As measured, MnO2 (I4/m) has a thermal conductivity of 0.65 W/(m K) (α, 300 K, n-type, hydrothermally synthesized sample). Calculations on hollandite-type manganese dioxide (temperature: 300) with Boltzmann equation in PBEsol (remark: without scattering by spins) yield an average lattice thermal conductivity at 300 K from the Boltzmann transport equation (PBEsol) of 47.67 W/m·K, a lattice thermal conductivity along the least conductive direction at 300 K (BTE, PBEsol) of 30.99 W/m·K and a ratio of κ_ph in the most conductive direction to that in the least conductive (300 K, Boltzmann equation, PBEsol) of 2.62.
With Boltzmann equation in PBEsol, we obtain for magnesiochromite (magnesium chromite) (temperature: 300) (remark: without scattering by spins) an average lattice thermal conductivity at 300 K from the Boltzmann transport equation (PBEsol) of 35.10 W/m·K, a lattice thermal conductivity along the least conductive direction at 300 K (BTE, PBEsol) of 35.10 W/m·K and a ratio of κ_ph in the most conductive direction to that in the least conductive (300 K, Boltzmann equation, PBEsol) of 1.00.
Calculations on Cd4BeTe5 (I-4) (temperature: 300) with Boltzmann equation in PBEsol yield an average lattice thermal conductivity at 300 K from the Boltzmann transport equation (PBEsol) of 3.90 W/m·K, a lattice thermal conductivity along the least conductive direction at 300 K (BTE, PBEsol) of 3.55 W/m·K, a ratio of κ_ph in the most conductive direction to that in the least conductive (300 K, Boltzmann equation, PBEsol) of 1.15, a mean relative phonon linewidth at 300 K (BTE, PBEsol) of 1.46 % and a ratio of off-diagonal to total phonon thermal conductivity at 300 K in a PBEsol BTE calculation of 2.21 %.
As measured, CuGaTe2 (I-42d) has a thermal conductivity of 8 W/(m K) (polycrystal, 295 K, laser flash with Dulong-Petit heat capacity). Calculations on chalcopyrite copper gallium telluride (temperature: 300) with Boltzmann equation in PBEsol yield an average lattice thermal conductivity at 300 K from the Boltzmann transport equation (PBEsol) of 12.89 W/m·K, a lattice thermal conductivity along the least conductive direction at 300 K (BTE, PBEsol) of 12.89 W/m·K, a ratio of κ_ph in the most conductive direction to that in the least conductive (300 K, Boltzmann equation, PBEsol) of 1.00, a mean relative phonon linewidth at 300 K (BTE, PBEsol) of 1.02 % and a ratio of off-diagonal to total phonon thermal conductivity at 300 K in a PBEsol BTE calculation of 1.42 %.
Calculations on Pd2TlSe3 (P-3m1) (temperature: 300) with Boltzmann equation in PBEsol (remark: without scattering by electrons) yield an average lattice thermal conductivity at 300 K from the Boltzmann transport equation (PBEsol) of 1.54 W/m·K, a lattice thermal conductivity along the least conductive direction at 300 K (BTE, PBEsol) of 0.70 W/m·K and a ratio of κ_ph in the most conductive direction to that in the least conductive (300 K, Boltzmann equation, PBEsol) of 2.79.
Calculations on VMgO3 (Cmcm) (temperature: 300) with Boltzmann equation in PBEsol (remark: without scattering by spins) yield an average lattice thermal conductivity at 300 K from the Boltzmann transport equation (PBEsol) of 10.62 W/m·K, a lattice thermal conductivity along the least conductive direction at 300 K (BTE, PBEsol) of 9.09 W/m·K and a ratio of κ_ph in the most conductive direction to that in the least conductive (300 K, Boltzmann equation, PBEsol) of 1.30.
Calculations on chalcopyrite copper aluminum disulfide (I-42d) (temperature: 300) with Boltzmann equation in PBEsol yield an average lattice thermal conductivity at 300 K from the Boltzmann transport equation (PBEsol) of 8.16 W/m·K, a lattice thermal conductivity along the least conductive direction at 300 K (BTE, PBEsol) of 8.02 W/m·K, a ratio of κ_ph in the most conductive direction to that in the least conductive (300 K, Boltzmann equation, PBEsol) of 1.05, a mean relative phonon linewidth at 300 K (BTE, PBEsol) of 2.29 % and a ratio of off-diagonal to total phonon thermal conductivity at 300 K in a PBEsol BTE calculation of 1.47 %.
With Boltzmann equation in PBEsol, we obtain for Sn3RbAs3 (Pnma) (temperature: 300) an average lattice thermal conductivity at 300 K from the Boltzmann transport equation (PBEsol) of 1.09 W/m·K, a lattice thermal conductivity along the least conductive direction at 300 K (BTE, PBEsol) of 0.29 W/m·K, a ratio of κ_ph in the most conductive direction to that in the least conductive (300 K, Boltzmann equation, PBEsol) of 8.21, a mean relative phonon linewidth at 300 K (BTE, PBEsol) of 1.48 % and a ratio of off-diagonal to total phonon thermal conductivity at 300 K in a PBEsol BTE calculation of 8.59 %.
With Boltzmann equation in PBEsol, we obtain for zinc-blende MgSe (F-43m) (temperature: 300) an average lattice thermal conductivity at 300 K from the Boltzmann transport equation (PBEsol) of 18.25 W/m·K, a lattice thermal conductivity along the least conductive direction at 300 K (BTE, PBEsol) of 18.25 W/m·K, a ratio of κ_ph in the most conductive direction to that in the least conductive (300 K, Boltzmann equation, PBEsol) of 1.00, a mean relative phonon linewidth at 300 K (BTE, PBEsol) of 0.80 % and a ratio of off-diagonal to total phonon thermal conductivity at 300 K in a PBEsol BTE calculation of 1.00 %.
Calculations on wurtzite-derived Mg2PN3 (temperature: 300, grain: 20) with Boltzmann equation in PBEsol yield an average lattice thermal conductivity at 300 K from the Boltzmann transport equation (PBEsol) of 25.60 W/m·K, a lattice thermal conductivity along the least conductive direction at 300 K (BTE, PBEsol) of 20.86 W/m·K, a ratio of κ_ph in the most conductive direction to that in the least conductive (300 K, Boltzmann equation, PBEsol) of 1.42, a mean relative phonon linewidth at 300 K (BTE, PBEsol) of 0.96 %, a ratio of off-diagonal to total phonon thermal conductivity at 300 K in a PBEsol BTE calculation of 1.58 % and a directionally averaged κ_L at 300 K for 20 nm grains from the PBEsol phonon BTE of 7.81 W/m·K.
Calculations on SnPtSe (P213) (temperature: 300, grain: 20) with Boltzmann equation in PBEsol yield an average lattice thermal conductivity at 300 K from the Boltzmann transport equation (PBEsol) of 12.63 W/m·K, a lattice thermal conductivity along the least conductive direction at 300 K (BTE, PBEsol) of 12.63 W/m·K, a ratio of κ_ph in the most conductive direction to that in the least conductive (300 K, Boltzmann equation, PBEsol) of 1.00, a mean relative phonon linewidth at 300 K (BTE, PBEsol) of 0.41 %, a ratio of off-diagonal to total phonon thermal conductivity at 300 K in a PBEsol BTE calculation of 0.69 % and a directionally averaged κ_L at 300 K for 20 nm grains from the PBEsol phonon BTE of 2.49 W/m·K.
With Boltzmann equation in PBEsol, we obtain for Cu2HgSnTeS3 (Cm) (temperature: 300) (remark: without scattering by electrons) an average lattice thermal conductivity at 300 K from the Boltzmann transport equation (PBEsol) of 2.06 W/m·K, a lattice thermal conductivity along the least conductive direction at 300 K (BTE, PBEsol) of 1.66 W/m·K and a ratio of κ_ph in the most conductive direction to that in the least conductive (300 K, Boltzmann equation, PBEsol) of 1.37.
With Boltzmann equation in PBEsol, we obtain for ordered CuGaSe0.5S1.5 (C2) (temperature: 300) an average lattice thermal conductivity at 300 K from the Boltzmann transport equation (PBEsol) of 10.97 W/m·K, a lattice thermal conductivity along the least conductive direction at 300 K (BTE, PBEsol) of 9.96 W/m·K, a ratio of κ_ph in the most conductive direction to that in the least conductive (300 K, Boltzmann equation, PBEsol) of 1.20, a mean relative phonon linewidth at 300 K (BTE, PBEsol) of 1.84 % and a ratio of off-diagonal to total phonon thermal conductivity at 300 K in a PBEsol BTE calculation of 1.00 %.
Measurements on Zr3Ni3Sb4 (I-43d) find a thermal conductivity of 4.588 W/(m K) (300 K). With Boltzmann equation in PBEsol, we obtain for Zr3Ni3Sb4 (I-43d) (temperature: 300) an average lattice thermal conductivity at 300 K from the Boltzmann transport equation (PBEsol) of 4.54 W/m·K, a lattice thermal conductivity along the least conductive direction at 300 K (BTE, PBEsol) of 4.54 W/m·K, a ratio of κ_ph in the most conductive direction to that in the least conductive (300 K, Boltzmann equation, PBEsol) of 1.00, a mean relative phonon linewidth at 300 K (BTE, PBEsol) of 0.70 % and a ratio of off-diagonal to total phonon thermal conductivity at 300 K in a PBEsol BTE calculation of 7.00 %.
Calculations on ZnAg2SiSe3S (Cm) (temperature: 300) with Boltzmann equation in PBEsol yield an average lattice thermal conductivity at 300 K from the Boltzmann transport equation (PBEsol) of 0.70 W/m·K, a lattice thermal conductivity along the least conductive direction at 300 K (BTE, PBEsol) of 0.55 W/m·K, a ratio of κ_ph in the most conductive direction to that in the least conductive (300 K, Boltzmann equation, PBEsol) of 1.48, a mean relative phonon linewidth at 300 K (BTE, PBEsol) of 7.37 % and a ratio of off-diagonal to total phonon thermal conductivity at 300 K in a PBEsol BTE calculation of 22.12 %.